Calculations on Ti2ScLuO7 (space group No. 12) with r2SCAN meta-GGA yield a density of 4.712 g/cm^3, a mean nearest-neighbor separation of 1.888 Å, an a of 11.22 Å, a b lattice parameter of 9.074 Å, a length of lattice vector c of 6.493 Å and a conventional unit-cell parameter β of 114.3 °.

Calculations on TaC (tantalum carbide) (space group No. 156) with r2SCAN meta-GGA (remark: doubtful: it includes the strain energy of another functional's geometry) yield a formation enthalpy of -0.21 eV/atom. As measured, TaC (Fm-3m) has a formation enthalpy of -144.1 kJ/mol (compiled thermochemical value).

Calculations on CuPtCo (space group No. 156) (+1.6% biaxial (0001) strain at constant perpendicular cell length) with DFT (PBE) yield a density of states N(E) averaged over approximately EF ± 0.2 eV of 0.986 states/eV per atom, a Fermi velocity averaged over the Fermi surface of 3.480 10⁵ m/s, a DOS spin polarization near EF of -63.85 % and a largest on-site spin moment of 1.784 μ_B.

Calculations on Fe4GaAlB4 (space group Cmmm) (spins alternating (001) planes) with DFT (PBEsol) yield a magnetization M of 0.00 μ_B/atom.

With WC, we obtain for CaNa4CS (space group No. 187) (+3% [11-20]/[0001] shear strain) (remark: doubtful) a density of states N(E) averaged over approximately EF ± 0.2 eV of 0.124 states/eV per atom.

Calculations on CuLuNI (space group No. 156) with DFT (PBEsol) (remark: doubtful) yield a formation enthalpy of -0.92 eV/atom.

With PET-OMAD-S+D3(BJ) (machine-learned potential), we obtain for Al3InO6 (space group No. 155) a mean atomic volume of 9.4 Å³/atom.

With DFT (PBE), we obtain for GeSiO4 (space group F-43m) a formation enthalpy of -2.14 eV/atom.